Computed values

When orthorhombic aluminium tungstate is calculated with HSE06 (remark: without LO-TO splitting), the highest-frequency Γ mode without LO–TO splitting is 1080 cm-1.
When Ta4AlC3 MAX phase is calculated with revPBE+D3 (remark: without LO-TO splitting), the highest-frequency Γ mode without LO–TO splitting is 739 cm-1. Experimentally, it has a highest zone-centre phonon of 685 cm⁻¹ (α, highest Raman-active mode, E1g, Raman spectroscopy).
We ran PET-OMat, harmonic, on a structure that the potential relaxed and DFT didn't on germanium-I (remark: without LO-TO splitting) and found that its highest-frequency Γ mode without LO–TO splitting is 277 cm-1. When Ge (Fd-3m) is measured, the highest zone-centre phonon is 300.7 cm⁻¹ (diamond, single crystal, 298 K, Raman scattering).
When B1 rubidium chloride is calculated with r2SCANh (remark: without LO-TO splitting), the highest-frequency Γ mode without LO–TO splitting is 117 cm-1. In experiments on RbCl (Fm-3m), the highest zone-centre phonon is 118 cm⁻¹ (film, far-infrared transmission).
When rocksalt lithium bromide is calculated with AM05 (remark: without LO-TO splitting), the highest-frequency Γ mode without LO–TO splitting is 157 cm-1. Experiment gives LiBr (Fm-3m) a highest zone-centre phonon of 171 cm⁻¹ (film, 295 K, far-infrared transmission minimum).
When tricopper nitride (space group No. 221) is calculated with PBE0 (remark: without LO-TO splitting), the highest-frequency Γ mode without LO–TO splitting is 661 cm-1. Measurements on Cu3N (cubic anti-ReO3, Pm-3m) find a highest zone-centre phonon of 629.1 cm⁻¹ (film, FTIR reflectivity and transmissivity).
We ran BLYP on FePS3 (space group C2/m) (remark: it relaxed far from the starting structure; without LO-TO splitting) and found that its highest-frequency Γ mode without LO–TO splitting is 516 cm-1. In the lab, it shows a highest zone-centre phonon of 579 cm⁻¹ (single crystal, 295 K, Raman).
We ran r2SCAN+D4 on perovskite terbium manganite (remark: without LO-TO splitting) and found that its highest-frequency Γ mode without LO–TO splitting is 653 cm-1. Experiment gives TbMnO3 (Pnma) a highest zone-centre phonon of 644.4 cm⁻¹ (orthorhombic perovskite, single crystal, 300 K, far-infrared reflectivity).